{"formula": "MnGeSe4", "sg": "C2/m, No. 12", "xc": "rVV10", "average volume per atom [A^3/atom]": 22.0}
{"formula": "C2H2N2S2", "sg": "Pbca", "case": "at 4.5 GPa", "xc": "r2SCAN+D3(BJ)-ATM", "average volume per atom [A^3/atom]": 11.5, "expt.": "C2H2N2S2 (Pbca) at ambient pressure: volume 14.53 Å³/atom (296 K, diffraction)"}
{"formula": "M'-type YTaO4", "xc": "PBEsol", "average volume per atom [A^3/atom]": 12.1, "expt.": "volume 12.21 Å³/atom (diffraction)"}
{"formula": "C16H4Cl4As4", "sg": "P-1, No. 2", "xc": "r2SCAN+D3(BJ)", "average volume per atom [A^3/atom]": 15.3}
{"formula": "C5H5ClIN", "sg": "P21/m, No. 11", "xc": "r2SCAN+D3(BJ)", "average volume per atom [A^3/atom]": 14.0, "expt.": "volume 14.63 Å³/atom (295 K, diffraction)"}
{"formula": "BaAg2SiO3Se", "sg": "Cmm2, No. 35", "xc": "r2SCAN", "average volume per atom [A^3/atom]": 17.9}
{"formula": "Sn3PbO8", "sg": "Pm, No. 6", "xc": "MACE-MPA-0 (machine-learned potential)", "remark": "doubtful: it relaxed to a cell whose proportions differ from the given one's by over 8%", "average volume per atom [A^3/atom]": 13.1}
{"formula": "Ru", "sg": "Im-3m, No. 229", "xc": "GFN1-xTB (tight binding)", "average volume per atom [A^3/atom]": 15.2, "expt.": "Ru (P63/mmc): volume 13.57 Å³/atom (diffraction)"}
{"formula": "TiW5Ge2", "sg": "P-4m2, No. 115", "case": "at 12 GPa", "xc": "r2SCAN", "average volume per atom [A^3/atom]": 14.6}
{"formula": "ε-In2S3", "case": "-0.5% uniaxial strain parallel to [11-20]", "xc": "PBEsol", "average volume per atom [A^3/atom]": 21.9, "expt.": "unstrained In2S3 (R-3c): volume 21.83 Å³/atom (diffraction)"}
{"formula": "Ba2Cu2ZnO2S2", "sg": "I4/mmm, No. 139", "xc": "HSE06", "average volume per atom [A^3/atom]": 17.4}
{"formula": "Cd3Zn2Se4Te", "sg": "Imm2, No. 44", "xc": "HSE06", "average volume per atom [A^3/atom]": 27.6}
{"formula": "TiMnAs", "sg": "P-62m", "case": "spins up-up-down", "xc": "PBEsol", "average volume per atom [A^3/atom]": 13.5}
{"formula": "NaBeAs", "sg": "P63/mmc", "case": "-1% biaxial strain in the (10-10) plane", "xc": "r2SCAN", "average volume per atom [A^3/atom]": 18.3, "expt.": "unstrained NaBeAs (P63/mmc): volume 18.85 Å³/atom (diffraction)"}
{"formula": "W7O6F30", "sg": "R-3, No. 148", "xc": "r2SCAN+rVV10", "average volume per atom [A^3/atom]": 13.3}
{"formula": "Mg3Zn3S5Se", "sg": "P1", "case": "-2.4% uniaxial strain along [100]", "xc": "r2SCAN", "average volume per atom [A^3/atom]": 21.4}
{"formula": "Ni2AgAl4", "sg": "R3m, No. 160", "xc": "EAM (force field)", "remark": "doubtful: it relaxed to a cell whose proportions differ from the given one's by over 8%", "average volume per atom [A^3/atom]": 15.3}
{"formula": "Ga7P4Sb3", "sg": "R3m, No. 160", "case": "under biaxial strain of -1.5% in the (11-20) plane", "xc": "PBEsol", "average volume per atom [A^3/atom]": 23.1}
{"formula": "Mn3Si4", "sg": "I4/mmm, No. 139", "case": "non-spin-polarized", "xc": "PBEsol", "average volume per atom [A^3/atom]": 10.9}
{"formula": "Ni2CuAl4", "sg": "R-3m, No. 166", "xc": "r2SCAN", "average volume per atom [A^3/atom]": 13.3}
{"formula": "Mg2Ni10As3P", "sg": "C2, No. 5", "case": "under biaxial strain of +3% in the (010) plane", "xc": "PBEsol", "average volume per atom [A^3/atom]": 13.1}
{"formula": "C9H10P2", "sg": "P21", "xc": "HSE06+D3", "average volume per atom [A^3/atom]": 11.4}
{"formula": "C4H8N10S8", "sg": "P-1, No. 2", "xc": "BLYP+D3", "average volume per atom [A^3/atom]": 13.6}
{"formula": "NaAuSe", "sg": "P63/mmc, No. 194", "xc": "PBEsol", "average volume per atom [A^3/atom]": 22.6}
{"formula": "C6H14N4O6", "sg": "P21/c, No. 14", "case": "under biaxial strain of +1.5% in the (100) plane", "xc": "PET-MAD-S 1.6+D3(BJ) (machine-learned potential)", "average volume per atom [A^3/atom]": 8.6, "expt.": "unstrained C6H14N4O6 (P21/c): volume 9.14 Å³/atom (300 K, diffraction)"}
{"formula": "C16H10ZnN4O2", "sg": "P-1, No. 2", "case": "at 2 GPa", "xc": "PET-OMAD-S+D3(BJ) (machine-learned potential)", "average volume per atom [A^3/atom]": 8.7}
{"formula": "La3Rh4Ge4", "sg": "Immm, No. 71", "case": "under biaxial strain of +3% in the (001) plane", "xc": "r2SCAN", "average volume per atom [A^3/atom]": 21.1}
{"formula": "La2Fe2CoPtB4", "sg": "C222", "xc": "HSE06", "average volume per atom [A^3/atom]": 14.0}
{"formula": "BeP2", "sg": "P21/c, No. 14", "case": "at 5 GPa", "xc": "PBEsol", "average volume per atom [A^3/atom]": 15.2}
{"formula": "YHf2N3", "sg": "I4/mmm, No. 139", "xc": "OFR2", "average volume per atom [A^3/atom]": 12.2}
{"formula": "RhSnTe", "sg": "P21/c, No. 14", "case": "at 1 GPa", "xc": "r2SCAN", "average volume per atom [A^3/atom]": 22.4}
{"formula": "ScCu3O6", "sg": "Cmmm, No. 65", "case": "-1% uniaxial strain parallel to [010]", "xc": "r2SCAN", "average volume per atom [A^3/atom]": 10.2}